Calculated properties

compound, symmetry, case, theory, remark, result, measured
IrZn7, Fm-3m, -, GGA-PBEsol, -, volume 13.6 Å3/atom, -
BaPbSn2O6, Amm2, -0.5% biaxial strain in the (001) plane, r²SCAN, -, theoretical minimum direct energy gap 1.951 eV, -
ZrGeSiN4, Imma, ε_biax = +0.5% in the (001) plane, GGA-PBEsol, -, harmonic mean of the directional hole effective masses 0.721 m_0; elastic strain energy 0.665 meV atom⁻¹; average in-plane stress (tensile positive) 2.037 GPa, -
NbIr3Al2, P4/mmm, -, PET-MAD-S 1.6 (machine-learned potential), -, Hill shear modulus 123.4 GPa; VRH Young's modulus 312.2 GPa; C11 402.0 GPa; C12 120.8 GPa; C13 149.8 GPa; C33 350.6 GPa, -
LaTi7O12, Im-3, -, MACE-MPA-0 (machine-learned potential), without LO-TO splitting, highest phonon wavenumber at q = 0 (without LO–TO splitting) 469 cm⁻¹, -
Mn8Ge, I4/mmm, -, MS-PBEl, doubtful: it includes the strain energy of another functional's geometry, E_f 0.18 eV per atom, -
HfCuPb, Pnma, "+2% biaxial strain in the (100) plane, other dimensions held", r²SCAN, -, density of states within about 0.4 eV of the Fermi energy 0.499 states/eV per atom; elastic strain energy 9.279 meV atom⁻¹; average in-plane stress (tensile positive) 3.846 GPa, -
Ba3SrFe2Se9, P3m1, -, WC, not the ground state, density of states within about 0.4 eV of the Fermi energy 0.675 states/eV per atom; largest single-site spin moment (m_max) 2.926 μ_B, -
Co4LiIn3, P4/mmm, -, GGA-PBEsol, -, density of states within about 0.2 eV of the Fermi energy 0.875 states/eV per atom; spin polarization near the Fermi level -49.61 %; Hill shear modulus 40.49 GPa; VRH Young's modulus 109.7 GPa; C11 134.3 GPa; C12 122.1 GPa, -
Zn7STe6, I-4m2, -, r²SCAN, -, me* 0.13 m_0, -
Ni2Se3, P21/m, -, GGA-PBEsol, -, volume 16.8 Å3/atom, -
InZrCu4, F-43m, -, PET-OMAD-S (machine-learned potential), -, lowest q = 0 optical phonon frequency ν_opt (minus sign if imaginary) 86.69 cm⁻¹, -
AgAu3Bi4O8, R-3m, -, GGA-PBEsol, -, me* 0.41 m_0, -
Co2PtSiO4, Fmm2, -, r²SCAN, -, E_f -1.38 eV per atom, -
C4H7I2NS2, Cc, at 2.5 GPa, rVV10, -, lowest q = 0 optical phonon frequency ν_opt (minus sign if imaginary) 42.23 cm⁻¹, -
carbon disulphide, P42/mnm, -, HSE06+D3, without LO-TO splitting, highest phonon wavenumber at q = 0 (without LO–TO splitting) 1552 cm⁻¹, CS2 (Cmce): highest zone-centre phonon 1530 cm⁻¹ (ATR infrared)
COSe, R3m, cell parameters taken from COS, HSE06+D3, -, C13 2.37 GPa; C33 43.34 GPa; C44 2.32 GPa; ν_VRH 0.286, -
WTa3Te8, P-6m2, -, r²SCAN+rVV10, -, density of states within about 0.4 eV of the Fermi energy 0.535 states/eV per atom, -
CuNiO2, C2/m, magnetic configuration: parallel, SOGGA, -, density of states within about 0.4 eV of the Fermi energy 0.402 states/eV per atom; spin polarization near the Fermi level 50.14 %; largest single-site spin moment (m_max) 1.064 μ_B, -
YAl3B4O12, R32, at 16 GPa, r²SCAN, -, volume 8.4 Å3/atom, YAl3B4O12 (R32) at ambient pressure: volume 9.02 Å³/atom (diffraction)
Y2ScBiS6, C2/m, cell parameters taken from Y2LuScS6, r²SCAN, -, theoretical electronic band gap 0.53 eV, -
BaRh3Pb2, P6/mmm, -, PET-OMAD-S (machine-learned potential), -, B0 101 GPa, -
Mg2CuGaSe4, I-4, -, MACE-MPA-0+D3(BJ) (machine-learned potential), -, lowest q = 0 optical phonon frequency ν_opt (minus sign if imaginary) 60.85 cm⁻¹, -
CuInSi2O6, R3, -, MACE-MPA-0 (machine-learned potential), without LO-TO splitting, highest phonon wavenumber at q = 0 (without LO–TO splitting) 725 cm⁻¹, -